orthorhombic In2Ga6As3Sb5 (Fmm2), neutral Ga_{In}, 32 atoms/cell / hybrid DFT (HSE06) / calculated largest gap near EF: 0.416 eV / calculated energy gap between occupied and unoccupied states: 0.416 eV
tetragonal Cs8Tl4Rh4BrCl23 (P4mm) / DFT (r2SCAN) / calculated largest gap near EF: 1.802 eV / calculated energy gap between occupied and unoccupied states: 1.802 eV
monoclinic Al8PAs3Sb4 (Pm), In_{Al} (site 7 of 8), 1 out of 16 / hybrid DFT (HSE06) / calculated largest gap near EF: 1.206 eV / calculated energy gap between occupied and unoccupied states: 1.206 eV
monoclinic YSc2InN4 (C2/m) / r²SCAN+SOC / calculated largest gap near EF: 1.152 eV / calculated energy gap between occupied and unoccupied states: 1.152 eV
rhombohedral Pb3SnO6 (R-3), Bi_{Sn}, 1 out of 4 / LDA (VWN) / calculated largest gap near EF: 0.486 eV / calculated energy gap between occupied and unoccupied states: 0.000 eV
rhombohedral Y3BiO6 (R-3), As_{Bi} (site 2 of 2), 1 out of 4 / hybrid DFT (HSE06) / calculated largest gap near EF: 4.055 eV / calculated energy gap between occupied and unoccupied states: 4.055 eV
ilmenite-type MgGeO3 (R-3), Er substituting for Mg, 1 in 8 / DFT-PBEsol / calculated largest gap near EF: 1.046 eV / calculated energy gap between occupied and unoccupied states: 0.000 eV; vs experimental value: undoped MgGeO3 (Pbca): optical gap 5.68 eV (polycrystal, 295 K, diffuse reflectance)
trirutile NiTa2O6, Sn_{Ta}, 1 out of 8 / hybrid DFT (HSE06) (remark: doubtful: the moment doesn't fit the electron count, so bands are partly filled on this k-mesh) / calculated largest gap near EF: 1.330 eV / calculated energy gap between occupied and unoccupied states: 0.000 eV / M_tot per cell: 6 μ_B / maximum atom-resolved spin moment: 1.736 μ_B
orthorhombic ScGa2AlN4 (Amm2), P_{N} (next to 1 Al, 2 Ga and 1 Sc), 1 out of 16 / hybrid DFT (HSE06) / calculated largest gap near EF: 2.856 eV / calculated energy gap between occupied and unoccupied states: 2.856 eV
tetragonal LaGe2NbO8 (I-4), Y_{La}, 1 out of 4 / DSH / calculated largest gap near EF: 5.194 eV / calculated energy gap between occupied and unoccupied states: 5.194 eV
rhombohedral CsBr3 (R-3m), Se_{Br} (2-fold site), 1 out of 24 / PBE0-1/3 (remark: doubtful) / calculated largest gap near EF: 2.684 eV / calculated energy gap between occupied and unoccupied states: 2.684 eV
rhombohedral Li2CaPbCl6 (R3), Na_{Li} (site 2 of 2), 1 out of 8 / hybrid DFT (HSE06) / calculated largest gap near EF: 5.274 eV / calculated energy gap between occupied and unoccupied states: 5.274 eV
cubic Fr2LaAgBr6 (Fm-3m), neutral Br_{i}, 40 atoms/cell / HISS / calculated largest gap near EF: 4.167 eV / M_tot per cell: 1 μ_B / maximum atom-resolved spin moment: 0.638 μ_B
B-Nb2O5 / DD-RSH-CAM / calculated largest gap near EF: 4.995 eV / calculated energy gap between occupied and unoccupied states: 4.995 eV; vs experimental value: Nb2O5 (phase not stated): band gap 3.4 eV (n-type)
CdAl4P4Se (R3m), S substituting for Se, 1 in 4 / rev-vdW-DF2 / calculated largest gap near EF: 1.576 eV / calculated energy gap between occupied and unoccupied states: 1.576 eV
orthorhombic BaLaAgS3 (Cmcm) / hybrid DFT (HSE06) / calculated largest gap near EF: 2.693 eV / calculated energy gap between occupied and unoccupied states: 2.693 eV